DFT results

Formula	Space group	System	lab value	Theory	Remark	Result
Ag3C6LiNa2	No. 155	-	-	HSE06 hybrid DFT	-	enthalpy of formation 0.38 eV per atom
YLuP	P4/nmm	-	-	PET-OMAD-S (machine-learned potential)	-	B0 80 GPa
Pd6SbY	No. 123	+1.2% uniaxial strain along [001]	-	GGA-PBEsol	-	electronic DOS in a window of about ±0.2 eV centered on the Fermi energy 0.363 states/eV per atom; E_strain 0.957 meV atom⁻¹; axial stress under uniaxial loading (tensile positive) 1.601 GPa
C22H16N2	No. 14	at 1 GPa	C22H16N2 (P21/c): a = 9.059, b = 7.515, c = 12.102 Å (single crystal, 120 K, single-crystal X-ray diffraction, on the paper's own axes)	HSE06+D3	doubtful: two programs disagree under rVV10	cell length b 7.252 Å; (V − V0)/V0 -7.773 %
Ag2LiSbSe4	No. 111	-	-	GGA-PBEsol	-	enthalpy of formation -0.16 eV per atom
I3O9Y	No. 14	-	-	r2SCAN meta-GGA	-	theoretical electronic band gap 4.05 eV
NbTa2W5	Pm	-	-	HSE06 hybrid DFT	-	enthalpy of formation -0.07 eV per atom
Fe2GaZn	No. 139	-	-	SCAN+rVV10	-	theoretical electronic band gap 0.00 eV
Lu3CuGeS7	P63	at 2.5 GPa	-	HSE06 hybrid DFT	-	theoretical Eg^dir 2.817 eV
Co2La2O5	No. 55	-	-	r2SCAN meta-GGA	-	density 7.203 g cm⁻³; average nearest-neighbour interatomic distance 2.051 Å; unit-cell edge length a 5.494 Å; cell length b 10.70 Å; length of lattice vector c 3.730 Å; mean distance d_avg of the 4 nearest atoms from the Co site 1.953 Å
AlAs2In4N3	No. 8	-	-	PET-OMAD-S (machine-learned potential)	-	enthalpy of formation -0.14 eV per atom
Ag2HgSiSSe3	Cm	-	-	GGA-PBEsol	-	strong-absorption edge at α = 10 × 10⁴ cm⁻¹ 1.588 eV; reflectance at 589 nm 31.29 %; refractive index at 589 nm 3.261; absorption index k at 589 nm 0.910; refractive index at 193 nm 1.914; absorption index k at 193 nm 1.781